Volume: calculated and measured

β′-AgZn
- calculated, r2SCAN meta-GGA: 15.52 Å³/atom
- calculated, DFT-LDA: 14.53 Å³/atom
- calculated, GGA-PBE: 16.14 Å³/atom
- experiment: 15.72 Å³/atom (diffraction)

C5H13N3O3 (P-1)
- calculated, r²SCAN+D3(BJ): 8.696 Å³/atom
- calculated, PET-OMat-S+D3(BJ) (machine-learned potential): 8.882 Å³/atom
- calculated, r²SCAN+rVV10: 8.56 Å³/atom
- experiment: 9.02 Å³/atom (120 K, diffraction)

CaIr2P2 (P3221)
- calculated, GGA-PBE: 18.16 Å³/atom
- calculated, r2SCAN meta-GGA: 17.83 Å³/atom
- calculated, r²SCAN+rVV10: 17.68 Å³/atom
- experiment: 17.74 Å³/atom (diffraction)

(NH4)4P2O7 (C2/c)
- calculated, r²SCAN+rVV10: 8.56 Å³/atom
- experiment: 8.68 Å³/atom (diffraction)

PbC10N2H8Br2 (C2/m)
- calculated, r²SCAN+rVV10: 13.35 Å³/atom
- experiment: 13.91 Å³/atom (293 K, diffraction)

MgAu2Ga (P63/mmc)
- calculated, GGA-PBEsol: 17.85 Å³/atom
- calculated, GGA-PBE: 18.74 Å³/atom
- calculated, r2SCAN meta-GGA: 18.09 Å³/atom
- experiment: 17.91 Å³/atom (297 K, diffraction)

tetragonal Mn2Sb (P4/nmm)
- calculated, PBE0: 20.27 Å³/atom
- calculated, GGA-PBEsol: 15.36 Å³/atom
- calculated, DFT-LDA: 14.32 Å³/atom
- experiment: 18.17 Å³/atom (diffraction)

K2InCl5·H2O (Pnma)
- calculated, r2SCAN meta-GGA: 22.94 Å³/atom
- experiment: 22.60 Å³/atom (diffraction)

La3V2N6 (I4/mmm)
- calculated, GGA-PBE: 13.92 Å³/atom
- calculated, GGA-PBEsol: 13.46 Å³/atom
- calculated, r2SCAN meta-GGA: 13.83 Å³/atom
- experiment: 14.01 Å³/atom (diffraction)

TmCuAs2 (P4/nmm)
- calculated, GGA-PBE: 18.39 Å³/atom
- calculated, r2SCAN meta-GGA: 18.07 Å³/atom
- experiment: 18.15 Å³/atom (295 K, diffraction)

orthorhombic RbBF4 (Pnma)
- calculated, HSE06 hybrid DFT: 16.1 Å³/atom
- experiment: 15.61 Å³/atom (diffraction)

C14H10Br2 (P21/c)
- calculated, rVV10: 11.1 Å³/atom
- calculated, r²SCAN+D3(BJ): 11.14 Å³/atom
- calculated, HSE06+D3: 11.54 Å³/atom
- experiment: 11.83 Å³/atom (293 K, diffraction)

Nd2AlO3N (I4mm)
- calculated, r2SCAN meta-GGA: 12.32 Å³/atom
- calculated, GGA-PBEsol: 11.87 Å³/atom
- calculated, GGA-PBE: 12.58 Å³/atom
- experiment: 12.28 Å³/atom (diffraction)

Tutton salt Rb2Mn(SO4)2·6H2O
- calculated, r²SCAN+U: 11.25 Å³/atom
- experiment: 11.34 Å³/atom (293 K, diffraction)

SrGa2H2 (P-3m1)
- calculated, GGA-PBEsol: 15.04 Å³/atom
- calculated, HSE06 hybrid DFT: 15.77 Å³/atom
- calculated, DFT-LDA: 14.41 Å³/atom
- experiment: 15.71 Å³/atom (diffraction)

K4SnSb2F14 (P-1)
- calculated, r2SCAN meta-GGA: 16.22 Å³/atom
- experiment: 16.50 Å³/atom (298 K, diffraction)